DFT results

Formula, Symmetry, System, Method, Remark, me* [m_0], experimental value
orthorhombic Pb3O4, "Pbam, no. 55", under biaxial strain of +1% in the (001) plane, DFT-r2SCAN, -, 0.55, -
triclinic ordered NaInAs0.75P0.25, "P1, no. 1", -, DFT-HSE06, doubtful, 0.13, -
chalcopyrite AlAgTe2, -, "biaxially strained by +3% in the (100) plane, cell otherwise fixed", DFT-r2SCAN, -, 0.13, -
monoclinic C6H4ClNO, "P2_1, no. 4", under biaxial strain of -1% in the (100) plane, rVV10, doubtful, 2.59, -
monoclinic AgSeO2F, "P2_1/m, no. 11", in the NaSeO2F lattice, DFT-HSE06, -, 1.07, -
15R-ZnS, -, under biaxial strain of +1.5% in the (0001) plane, TPSS, -, 0.18, unstrained ZnS (F-43m): electron mass 0.2 m_e (infrared cyclotron resonance in pulsed fields)
tetragonal ScBaSiF, "P4/nmm, no. 129", -, DFT-r2SCAN, doubtful, 2.42, -
hexagonal TiSiC2, "P6_3mc, no. 186", -, DFT-r2SCAN, -, 0.41, -
cubic TiSrO3, "Pm-3m, no. 221", "+4.5% shear, axes [001] and [110]", vdW-DF-C09, -, 0.53, "TiSrO3 (Pm-3m): electron mass 1.5 mₑ (a cyclotron mass, at a low temperature, by quantum oscillations, on electron-doped single crystals)"
cubic Ne, "Im-3m, no. 229", -, WC, -, 0.78, "Ne (solid, Fm-3m): electron mass 0.5 m_e (from Wannier series of CH3I impurity, impurity exciton spectra)"
triclinic C4H10N4S2, "P-1, no. 2", pressurized to 4 GPa, rVV10, doubtful, 2.22, -
rhombohedral ordered Cd0.25Zn0.75Se0.75Te0.25, "R3m, no. 160", in the MgZn3Se3Te lattice, DFT-r2SCAN, -, 0.12, -
triclinic C18H14O2S2, "P-1, no. 2", pressurized to 1 GPa, SCC-DFTB+LJ (tight binding), doubtful, 3.59, -
hexagonal NiBaO3, "P6_3mc, no. 186", "biaxially strained by +2% in the (10-10) plane, cell otherwise fixed", DFT-PBEsol, doubtful, 1.62, -
trigonal ordered Ga0.5Al0.5P0.5As0.5, "P3m1, no. 156", "biaxially strained by +3% in the (0001) plane, cell otherwise fixed", LDA (VWN), -, 0.06, -
3R-WS2, "R3m, no. 160", "+4.5% shear, axes [1-100] and [11-20]", r²SCAN+D3(BJ), doubtful, 0.58, -
O1-NiO2, -, -, optB86b-vdW, doubtful: it relaxed to a cell whose proportions differ from the given one's by over 8%, 0.76, -
2H-SnS2, P-3m1, +1.2% shear strain between [1-100] and [11-20], GLLB-SC, doubtful, 0.49, -
trigonal MnCs2F6, "P-3m1, no. 164", "biaxially strained by +2% in the (0001) plane, cell otherwise fixed", DFT (LDA), doubtful, 7.53, -
monoclinic HfSnO4, "Cc, no. 9", -, DFT-r2SCAN, -, 0.92, -
monoclinic P4SO6, "P2_1/c, no. 14", pressurized to 3 GPa, rMGGAC, -, 1.22, -
triclinic C4Br4S3, "P-1, no. 2", under biaxial strain of -1.5% in the (010) plane, r²SCAN+D3(BJ)-ATM, doubtful, 1.39, -
As2S2Se, R3m, -, r²SCAN+D3(BJ), -, 0.22, -
trigonal Hf2AgN3, "P-3m1, no. 164", -, DFT-r2SCAN, -, 0.56, -
orthorhombic SnSe, "Pnma, no. 62", -, GLLB-SC, -, 0.22, -
monoclinic C5H13O3P, "P2_1/c, no. 14", -, DFT (LDA), -, 0.67, -
rhombohedral La2OSeF2, "R-3m, no. 166", -, AM05, -, 1.48, -
cubic PbNiLuLi, "F-43m, no. 216", under biaxial strain of +0.5% in the (001) plane, DFT-PBEsol, doubtful, 0.67, -
rhombohedral MgLiSeH, "R-3m, no. 166", -, DFT-PBEsol, -, 0.47, -
rhombohedral HfTeHI, "R3m, no. 160", "+2.25% shear, axes [1-100] and [0001]", r²SCAN+D3(BJ), doubtful, 0.53, -
triclinic C10HgMn2O10, "P-1, no. 2", pressurized to 3 GPa, rev-vdW-DF2, doubtful, 2.64, -
Y4Hf3Zr3O18, Cm, -, DFT-PBEsol, -, 0.92, -